According to DFT (r2SCAN), PbTe (space group P6_3/mmc, No. 194) (+1.2% biaxial strain in the (11-20) plane) (remark: without LO-TO splitting) has a top optical phonon of 106 cm-1. Experiment gives unstrained PbTe (Fm-3m) a highest zone-centre phonon of 31.7 cm⁻¹ (a transverse optical mode, at 300 K).
According to MACE-MPA-0 (machine-learned potential), CaBi2 (space group Cmcm, No. 63) (remark: without LO-TO splitting) has a top optical phonon of 149 cm-1.
According to PET-OMAD-S (machine-learned potential), SrMg2InSn (space group I4mm, No. 107) (remark: without LO-TO splitting) has a top optical phonon of 231 cm-1.
According to AM05, WRh3 (space group Pm-3m, No. 221) (remark: without LO-TO splitting) has a top optical phonon of 229 cm-1.
According to hybrid DFT (HSE06), GaSb (space group P4_2/mnm, No. 136) (remark: without LO-TO splitting) has a top optical phonon of 237 cm-1. In the lab, GaSb (F-43m) shows a highest zone-centre phonon of 226 cm⁻¹ (by Raman scattering, on a bulk sample).
According to DFT-PBEsol, CsNbCl6 (space group R-3, No. 148) (at 8 GPa) (remark: without LO-TO splitting) has a top optical phonon of 394 cm-1.
At the DFT (r2SCAN) level, LuBi2O4Cl (space group P4/mmm, No. 123) (remark: without LO-TO splitting) shows a top optical phonon of 559 cm-1.
At the DFT (r2SCAN) level, WFe4 (space group I4/mmm, No. 139) (remark: without LO-TO splitting) shows a top optical phonon of 314 cm-1.
According to r2SCAN+rVV10, Sn3O4 (space group P2_1/c, No. 14) (+1.2% biaxial strain in the (100) plane) (remark: without LO-TO splitting) has a top optical phonon of 703 cm-1. As measured, Sn3O4 (monoclinic, P21/c) has a highest zone-centre phonon of 700 cm⁻¹ (film, 295 K, Raman).
According to DFT (r2SCAN), CsKAgSb (space group P2_1/m, No. 11) (-3.6% biaxial strain in the (001) plane) (remark: without LO-TO splitting) has a top optical phonon of 194 cm-1.
At the DFT-PBEsol level, ordered Ta0.5Nb0.5Co3Al2 (space group I4/mmm, No. 139) (-1.5% biaxial strain in the (001) plane) (remark: without LO-TO splitting) shows a top optical phonon of 422 cm-1.
At the DFT-PBEsol level, Ti2ZnSn (space group I-4m2, No. 119) (remark: without LO-TO splitting) shows a top optical phonon of 278 cm-1.
At the DFT (r2SCAN) level, Cs2LiGaCl6 (space group P-3m1, No. 164) (remark: without LO-TO splitting) shows a top optical phonon of 358 cm-1.
According to r2SCAN+D3(BJ), CdI2-type VI2 (space group P-3m1) (-3% uniaxial strain along [1-100]) (remark: without LO-TO splitting) has a top optical phonon of 213 cm-1.
At the DFT (r2SCAN) level, CuHg2InTeS3 (space group P1) (on the lattice of CuHg2GaTeS3) (remark: without LO-TO splitting) shows a top optical phonon of 331 cm-1.
According to rVV10, 1T-HfTe2 (space group P-3m1, No. 164) (at 1.5 GPa) (remark: without LO-TO splitting) has a top optical phonon of 175 cm-1.
At the DFT (LDA) level, ordered In0.25Ga0.75Te0.5Se0.5 (space group R3m, No. 160) (remark: without LO-TO splitting) shows a top optical phonon of 291 cm-1.
According to DFT-PBEsol, BaMoSe4 (space group I4_1/a, No. 88) (remark: without LO-TO splitting) has a top optical phonon of 353 cm-1.
According to DFT-PBEsol, ordered Cd0.5Zn0.5S0.25Se0.75 (space group R3m, No. 160) (remark: without LO-TO splitting) has a top optical phonon of 285 cm-1.
At the rVV10 level, WOF3 (space group Cmcm, No. 63) (remark: without LO-TO splitting) shows a top optical phonon of 812 cm-1.
At the DFT (r2SCAN) level, CdSnSiO5 (space group C2/c, No. 15) (at 4 GPa) (remark: without LO-TO splitting) shows a top optical phonon of 977 cm-1.
According to SG4, α-VIr (space group Cmmm, No. 65) (remark: without LO-TO splitting) has a top optical phonon of 340 cm-1.
According to DFT-PBEsol, InRh2Si (space group P4/mmm, No. 123) (remark: without LO-TO splitting) has a top optical phonon of 365 cm-1.
According to PET-OMAD-S (machine-learned potential), Ca6SnO8 (space group Fm-3m, No. 225) (remark: without LO-TO splitting) has a top optical phonon of 514 cm-1.
At the hybrid DFT (HSE06) level, Heusler MnCo2Si (space group Fm-3m) (+4.5% biaxial strain in the (110) plane, other dimensions held) (remark: without LO-TO splitting) shows a top optical phonon of 304 cm-1.
At the HISS level, CrB-type VB (space group Cmcm) (-2.4% uniaxial strain along [010], other dimensions held) (remark: without LO-TO splitting) shows a top optical phonon of 822 cm-1.
At the PET-OMAD-S (machine-learned potential) level, ScAuIn (space group F-43m, No. 216) (remark: without LO-TO splitting) shows a top optical phonon of 192 cm-1.
At the HSE06+D3(BJ) level, TiMoSSe3 (space group P3m1, No. 156) (remark: without LO-TO splitting) shows a top optical phonon of 424 cm-1.
According to hybrid DFT (HSE06), AuZn2Al (space group I-4m2, No. 119) (remark: without LO-TO splitting) has a top optical phonon of 218 cm-1.
At the DFT-PBEsol level, CsAuZnTe2 (space group Cmme, No. 67) (remark: without LO-TO splitting) shows a top optical phonon of 194 cm-1.
According to DFT-PBEsol, gray antimony (Sb) (-3% biaxial strain in the (10-10) plane) (remark: without LO-TO splitting) has a top optical phonon of 132 cm-1. Measurements on unstrained Sb (rhombohedral beta-phase (grey arsenic type), R-3m) find a highest zone-centre phonon of 149.2 cm⁻¹ (Raman spectroscopy).
At the DFT (r2SCAN) level, KAlF2Cl2 (space group P4/mmm) (remark: without LO-TO splitting) shows a top optical phonon of 555 cm-1.